When Au2CuSn3 in P21/m is calculated with DFT (PBEsol), the a-axis length is 4.221 Å, the unit-cell parameter b is 5.420 Å and the c is 11.33 Å.
When the In2ScZn (001) surface in Cmcm (7.4 Å slab) is calculated with DFT (r2SCAN), the average nearest-neighbor distance ⟨dNN⟩ is 2.919 Å, the slab thickness between the outermost nuclei is 5.296 Å and the minimum distance between any two atoms is 2.843 Å.
When the Al5CaNiPd (010) surface in Imm2 (10.9 Å slab) is calculated with hybrid DFT (HSE06), the density of states N(E) averaged over approximately EF ± 0.2 eV is 0.369 states/eV per atom.
We ran optB88-vdW on a substitutional Ag impurity at the Au site (Ag(Au)) in Au4Y in C2/m (1/24 substitution) (remark: doubtful: it includes the strain energy of another functional's geometry) and found that its substitution energy is 0.31 eV.
We ran hybrid DFT (HSE06) on a neutral La-on-Sc antisite (La(Sc)) in lanthanum scandate in P21/m (supercell of 30 atoms) and found that its calculated largest gap near EF is 5.007 eV and its calculated highest occupied to lowest unoccupied eigenvalue gap is 5.007 eV. In experiments on undoped LaScO3 (Pnma), the band gap is 6.0 eV (onset of optical conductivity).
We ran hybrid DFT (HSE06) on the Ir8Nb (110) surface in I4/mmm (17.4 Å slab) and found that its density of states N(E) averaged over approximately EF ± 0.2 eV is 0.742 states/eV per atom.
When YScMn2CSi2 in Cm is calculated with hybrid DFT (HSE06), the calculated energy gap is 0.00 eV.
We ran hybrid DFT (HSE06) on potassium hexahydridosilicate in Fm-3m and found that its calculated largest gap near EF is 3.093 eV and its calculated highest occupied to lowest unoccupied eigenvalue gap is 3.093 eV.
When a neutral Ir-on-Li antisite (Ir(Li)) in IrKLi6O6 in R-3m (supercell of 28 atoms) is calculated with hybrid DFT (HSE06), the density of states N(E) averaged over approximately EF ± 0.4 eV is 0.010 states/eV per atom, the total spin magnetic moment of the cell is 2 Bohr magnetons and the largest local magnetic moment (spin contribution) is 0.609 Bohr magnetons.
We ran DFT (r2SCAN) on the BeHg5Te6 (010) surface in Cm (20.2 Å slab) and found that its EA is 4.47 eV.
We ran hybrid DFT (HSE06) on Al3BP3As in Pmm2 and found that its calculated smallest direct gap is 1.310 eV.
We ran DFT (PBEsol) on the As3Cd2KMg2 (11-20) surface in R-3m (11.0 Å slab) and found that its γ_surf is 0.52 J m⁻².
We ran HSE06+BSE on AgCNO in P21/m and found that its reflectivity at 589 nm is 13.20 % and its real refractive index (589 nm) is 2.141.
We ran DFT (r2SCAN) on alpha-copper pyroarsenate (remark: not the ground state) and found that its largest local magnetic moment (spin contribution) is 0.729 Bohr magnetons.
When the (110) surface of TiPd2In in Fm-3m (11.2 Å film) is calculated with hybrid DFT (HSE06), the density of states N(E) averaged over approximately EF ± 0.2 eV is 0.521 states/eV per atom.
We ran optB88-vdW on Ta4Te5Se in Pm and found that its density of states N(E) averaged over approximately EF ± 0.4 eV is 0.425 states/eV per atom.